Q: What does HSE06 give for monoclinic Sr2AuGaP (space group P21/m, No. 11)?
A: The calculated band gap including spin-orbit coupling is 0.00 eV.

Task: estimate the HSE06 result for hexagonal LaPdBi (space group P63mc, No. 186).
Answer: calculated band gap including spin-orbit coupling 0.00 eV
In the lab, LaPdBi (F-43m) shows a band gap of 0.05 eV (polycrystal, Arrhenius slope of high-temperature resistivity).